DFT results

Formula & Space group & Theory & Remark & Energy of formation [eV per atom] & measured \\
\hline
CsRb2LaF6 & C2/m & vdW-DF3-opt1 & doubtful: it includes the strain energy of another functional's geometry & -3.38 & - \\
IrRu3Pt2Ni2Si8 & Cm & PET-OMat-S (machine-learned potential) & - & -0.51 & - \\
YNbSe4 & C2/c & DFT (LDA) & doubtful: it includes the strain energy of another functional's geometry & -1.16 & - \\
Al2Mo4W & R3m & PET-OMat-S (machine-learned potential) & - & -0.07 & - \\
SrNiGe3 & I4mm & DFT-r2SCAN & - & -0.46 & - \\
InGa2N2As & Imm2 & DFT-PBEsol & - & -0.11 & - \\
lutetium orthophosphate (LuPO4) & I4_1/a & DFT-r2SCAN & - & -3.19 & LuPO4 (I41/amd): formation enthalpy -1956 kJ/mol (powder, 298.15 K, oxide-melt solution calorimetry) \\
LaY2RhPd2Sn3 & Amm2 & DFT-PBEsol & - & -0.97 & - \\
Rb2CdF4 & I4/mmm & DFT-HSE06 & - & -2.61 & - \\
K3Sb2 & C2/c & vdW-DF3-opt2 & doubtful: it includes the strain energy of another functional's geometry & -0.45 & - \\
Zr6C2N3O & C2/m & MACE-MPA-0 (machine-learned potential) & - & -1.67 & - \\
Fe5Pt2PdNi2 & P4mm & DFT-r2SCAN & - & -0.17 & - \\
SrCaSO & I4_1md & DFT-HSE06 & - & -2.44 & - \\
Rh3Si & I4/mcm & MACE-MPA-0 (machine-learned potential) & - & -0.50 & - \\
Ru4Ir4Ni & I4/mmm & optB88-vdW & doubtful: it includes the strain energy of another functional's geometry & 0.00 & - \\
WRh2Cu & I4/mmm & PET-OMAD-S (machine-learned potential) & - & -0.15 & - \\
TiNb5CoNi5 & Imm2 & PET-OMat-S (machine-learned potential) & - & -0.17 & - \\
Ta5Te4 & I4/m & DFT (LDA) & doubtful: it includes the strain energy of another functional's geometry & -0.19 & - \\
MnFe5Ni6 & P4/mmm & rev-vdW-DF2 & doubtful: it includes the strain energy of another functional's geometry & -0.03 & - \\
MgBeSi2P4 & I-4 & PET-OMAD-S (machine-learned potential) & - & -0.35 & - \\
MnFe7Pt3Ni3 & P4mm & DFT-PBEsol & - & -0.02 & - \\
Sr3Cu4Al2 & C2/m & optB88-vdW & doubtful: it includes the strain energy of another functional's geometry & -0.28 & - \\
Sn5Se5S & C2/m & DFT-HSE06 & doubtful: it includes the strain energy of another functional's geometry & -0.34 & - \\
K2ZrCl4Br2 & I4/m & MACE-MPA-0 (machine-learned potential) & - & -1.97 & - \\
Ti2V3Si4 & P2_1/c & PET-OMat-S (machine-learned potential) & - & -0.71 & - \\
Au3Ag2CuIn2 & Cm & DFT-HSE06 & doubtful: it includes the strain energy of another functional's geometry & 0.02 & - \\
CsTl2NbTe4 & I-42m & DFT-HSE06 & - & -0.60 & - \\
ScGaO3 & P6_3/mmc & SevenNet-0 (machine-learned potential) & - & -2.49 & - \\
Y2ZrN3 & P-3m1 & r²SCAN+SOC & doubtful: it includes the strain energy of another functional's geometry & -1.98 & - \\
lithium chloride (LiCl) & P6_3/mmc & PET-OMat-S+D3(BJ) (machine-learned potential) & - & -2.08 & LiCl (cubic, Fm-3m): formation enthalpy -408.8 kJ/mol, or -2.118 eV/atom (298 K) \\
ThZrTiO6 & Cm & DFT (LDA) & doubtful: it includes the strain energy of another functional's geometry & -3.81 & - \\
Sc2InGaO6 & R-3 & DFT-r2SCAN & - & -2.82 & - \\